PET-MAD-S 1.6 (machine-learned potential) gives cubic Re1 S1 Te1 in F-43m a volume of 21.3 Å³/atom. Experimentally, it has a volume of 21.19 Å³/atom (diffraction).
DFT (r2SCAN) predicts that monoclinic Ag1 Al3 Cu1 in Cm (+0.8% strain applied along the [100] axis) has a density of states within about 0.2 eV of the Fermi level of 0.301 states/eV per atom, an energy relative to the unstrained cell of 0.396 meV/atom and a uniaxial stress, positive in tension of 0.855 GPa.
PET-MAD-S 1.6 (machine-learned potential) gives rhombohedral Hf1 N5 Zr4 in R-3m (+1.5% strain applied along the [0001] axis) an energy relative to the unstrained cell of 2.081 meV/atom and a uniaxial stress, positive in tension of 3.755 GPa.
PET-OMat-S (machine-learned potential) predicts that rhombohedral Cd2 Cl1 P1 in R3m has a shear modulus (Hill average) of 9.92 GPa, a Young's modulus (Hill average) of 26.19 GPa, an elastic constant C11 of 65.91 GPa, an elastic constant C12 of 36.17 GPa, an elastic constant C13 of 8.78 GPa and an elastic constant C33 of 22.77 GPa.
MS2 predicts that antifluorite Li2S has a volume of 15.2 Å³/atom. Experiment gives it a volume of 15.62 Å³/atom (diffraction).
DFT-PBE gives monoclinic As4 Ca4 Ga1 Li1 in Cm (+1.6% strain applied along the [001] axis) (remark: without LO-TO splitting) a highest zone-center phonon of 460 cm-1.
PBE0 gives tetragonal Ba3 Hf1 O7 Ti1 in I4mm a theoretical band gap of 4.03 eV.
DFT-PBE predicts that InBP2 in R3m (on the lattice of GaBP2) has a lowest optical phonon at the zone centre (negative if imaginary) of -28.52 cm⁻¹.
SevenNet-l3i5+D3(BJ) (machine-learned potential) predicts that orthorhombic perovskite SrZrO3 in Pnma ((001) plane strained biaxially by +0.75%) has a volume of 14.2 Å³/atom. As measured, unstrained SrZrO3 (Pnma) has a volume of 13.79 Å³/atom (diffraction).
DFT-PBE gives tetragonal I2 Li4 Pb1 Se2 in P4/mmm (+3.6% strain applied along the [100] axis) a lattice constant c of 11.37 Å, a density of 4.159 g/cm³, a mean distance to the nearest neighbour of 2.710 Å, a shortest distance from I to its first shell of neighbours of 3.063 Å, a longest distance from I to its first shell of neighbours of 3.372 Å and a mean transverse strain of -1.095 %.
DFT-PBEsol predicts that Ta5Nb in P2/m (+1% biaxial strain in the (001) plane) has a density of states within about 0.2 eV of the Fermi level of 1.323 states/eV per atom, an energy relative to the unstrained cell of 3.053 meV/atom and a mean in-plane stress, positive in tension of 2.620 GPa.
PW91 gives LaLuF6 in P2/m a volume of 16.2 Å³/atom.